Hf2ZrS4Se2, 2D slab
functional: DFT-PBEsol
ionization potential: 5.85 eV

ZrTi3Pt4Si4 in Pm, Mg substituting for Ti (site 1 of 3), 1 in 6
functional: DFT-r2SCAN
substitution energy: 1.36 eV

InGa5P3As3 in Pmm2, no. 25, neutral gallium-site vacancy (next to 3 As and 1 P), 24-atom cell, from the pure elements
functional: DFT-PBEsol
remark: doubtful
formation energy: 3.36 eV

Ca4LuB3O10 in Cm, no. 8, boron-site aluminum (site 2 of 2), 1 in 6
functional: DFT-r2SCAN
substitution energy: 0.37 eV

NaSr3TaO6 in R-3c, no. 167, neutral strontium-site vacancy, 44-atom cell
functional: DFT-r2SCAN
mean outward shift of the defect site's first shell of neighbours: 0.170 Å
largest shift of a host atom: 0.407 Å

InGaSe3 in P21/m, no. 11, 2D slab, 4 layers
functional: GAM
mean electron effective mass: 0.28 electron masses

MgTi2C in P63/mmc, no. 194
functional: DFT-PBEsol
lowest optical phonon at the zone centre (negative if imaginary): 29.17 cm⁻¹

Rb2KTcO4(100) slab in I-4, no. 82, 9.5 Å film
functional: DFT-HSE06
calculated smallest direct gap: 1.593 eV

Sr5N2S2(110) slab in C2/m, no. 12, 13.4 Å film
functional: DFT-HSE06
calculated band gap: 1.51 eV

Sr3Al2Si2 in Immm, (010) surface, 4.8 Å film
functional: DFT-r2SCAN
mean distance to the nearest neighbour: 2.745 Å
distance between the film's outermost nuclei: 4.260 Å
shortest distance between two atoms: 2.479 Å

Y3Zn9Al2 in C2/m, no. 12, aluminum-site germanium, 1 in 4
functional: DFT-PBEsol
density of states within about 0.4 eV of the Fermi level: 0.445 states/eV per atom

Hf2MnB2 in P4/mbm, (101) surface, 5.8 Å film
functional: DFT-PBEsol
density of states within about 0.2 eV of the Fermi level: 0.720 states/eV per atom
spin polarisation near the Fermi level: -13.44 %
largest spin moment on one atom: 2.697 μB

Cd3SnSe4(100) slab in I-42m, no. 121, 6.2 Å film
functional: DFT-HSE06
calculated band gap: 1.72 eV

HfPdSi in Pnma, no. 62
functional: DFT-r2SCAN
volume: 16.0 Å³ per atom
expt.: volume 16.05 Å³/atom (diffraction)

InGa4P4As in Cm, Zn substituting for Ga (site 3 of 4), 1 in 12
functional: SOGGA11
remark: doubtful: it includes the strain energy of another functional's geometry
substitution energy: 0.79 eV

KTlO2 in R-3m, no. 166, thallium-site cadmium, 1 in 13
functional: DFT-HSE06
remark: doubtful: it includes the strain energy of another functional's geometry
substitution energy: 1.08 eV